Calculated properties

DFT (r2SCAN) gives KBiSSe (space group #8) (remark: doubtful) a m<sub>h</sub>* (harmonic average over directions) of 1.694 m₀.
DFT (PBEsol) gives Cu<sub>2</sub>GeSe<sub>3</sub> (space group #43) (external pressure of 4 GPa) a V/N of 20 A^3/atom. In experiments on Cu2GeSe3 (Cc) at ambient pressure, the volume is 21.48 Å³/atom (293 K, diffraction).